r2SCAN gives CsKGe2H6 in Pm (on the lattice of RbKGe2H6) a Voigt–Reuss–Hill shear modulus of 7.62 GPa, a VRH Young's modulus of 19.93 GPa, a Poisson's ratio from the Hill-averaged bulk and shear moduli of 0.307, a longitudinal acoustic velocity (polycrystalline average) of 3.021 km/s and a transverse acoustic velocity v_T in polycrystalline form of 1.594 km/s.
PET-OMAD-S (machine-learned potential) predicts that Al5GaNP3As2 in Pm has a Voigt–Reuss–Hill shear modulus of 39.11 GPa, a VRH Young's modulus of 101.3 GPa, a Poisson's ratio from the Hill-averaged bulk and shear moduli of 0.295, an empirical Vickers hardness estimate of 5.905 GPa, a longitudinal acoustic velocity (polycrystalline average) of 6.358 km/s and a transverse acoustic velocity v_T in polycrystalline form of 3.426 km/s.
PET-OMat-S (machine-learned potential) gives CrPt4NiP in P4/mmm a Voigt–Reuss–Hill shear modulus of 68.89 GPa, a VRH Young's modulus of 184.2 GPa, an elastic stiffness c11 of 269.6 GPa, an elastic stiffness c12 of 173.2 GPa, an elastic stiffness c13 of 134.8 GPa and an elastic stiffness c33 of 272.7 GPa.
PBEsol predicts that SnSiO4 in F-43m has a Voigt–Reuss–Hill shear modulus of 22.16 GPa, a VRH Young's modulus of 62.30 GPa, an elastic stiffness c11 of 124.9 GPa, an elastic stiffness c12 of 102.7 GPa and an elastic stiffness c44 of 35.09 GPa.
r2SCAN predicts that CdHg4Se5 in I-4 has a Voigt–Reuss–Hill shear modulus of 13.85 GPa, a VRH Young's modulus of 38.06 GPa, an elastic stiffness c11 of 65.17 GPa, an elastic stiffness c12 of 40.51 GPa, an elastic stiffness c13 of 45.43 GPa and an elastic stiffness c33 of 60.03 GPa.
Stillinger-Weber (force field) predicts that Hg5ZnS2Te4 in Cm has a Voigt–Reuss–Hill shear modulus of 16.95 GPa, a VRH Young's modulus of 45.88 GPa, a Poisson's ratio from the Hill-averaged bulk and shear moduli of 0.353, a longitudinal acoustic velocity (polycrystalline average) of 3.119 km/s, a transverse acoustic velocity v_T in polycrystalline form of 1.486 km/s and a θ_D from elastic constants of 160.8 K.
MACE-MPA-0 (machine-learned potential) gives Bi2CuAgO4 in P-6m2 a Voigt–Reuss–Hill shear modulus of 18.61 GPa, a VRH Young's modulus of 51.84 GPa, an elastic stiffness c11 of 105.1 GPa, an elastic stiffness c12 of 51.62 GPa, an elastic stiffness c13 of 68.26 GPa and an elastic stiffness c33 of 165.2 GPa.
Stillinger-Weber (force field) predicts that Cd5ZnS3Se3 in P3m1 has a Voigt–Reuss–Hill shear modulus of 36.19 GPa, a VRH Young's modulus of 90.72 GPa, an elastic stiffness c11 of 112.4 GPa, an elastic stiffness c12 of 39.42 GPa, an elastic stiffness c13 of 33.26 GPa and an elastic stiffness c33 of 115.4 GPa.
PET-OMat-S (machine-learned potential) gives In3Al5As3Sb5 in R3m (at the lattice parameters of Ga3Al5As3Sb5) a Voigt–Reuss–Hill shear modulus of 24.33 GPa, a VRH Young's modulus of 65.06 GPa, an elastic stiffness c11 of 101.5 GPa, an elastic stiffness c12 of 49.47 GPa, an elastic stiffness c13 of 45.57 GPa and an elastic stiffness c33 of 115.8 GPa.
PBEsol predicts that Na2SrO2 in P-3m1 has a Voigt–Reuss–Hill shear modulus of 42.17 GPa, a VRH Young's modulus of 104.2 GPa, an elastic stiffness c11 of 127.5 GPa, an elastic stiffness c12 of 41.76 GPa and an elastic stiffness c13 of 41.03 GPa.
PET-OMAD-S (machine-learned potential) predicts that CdZn4S2Te3 in Cm has a Voigt–Reuss–Hill shear modulus of 23.47 GPa, a VRH Young's modulus of 61.60 GPa, a Poisson's ratio from the Hill-averaged bulk and shear moduli of 0.312, a longitudinal acoustic velocity (polycrystalline average) of 3.990 km/s, a transverse acoustic velocity v_T in polycrystalline form of 2.085 km/s and a θ_D from elastic constants of 236.7 K.
rigid-ion Morse (force field) gives ilmenite-type CaSnO3 a Voigt–Reuss–Hill shear modulus of 64.40 GPa, a VRH Young's modulus of 167.1 GPa, an elastic stiffness c11 of 247.4 GPa, an elastic stiffness c12 of 110.8 GPa, an elastic stiffness c13 of 88.32 GPa and an elastic stiffness c33 of 185.5 GPa. Experimentally, CaSnO3 (Pnma) has a shear modulus of 89.3 GPa (powder, ultrasonic interferometry).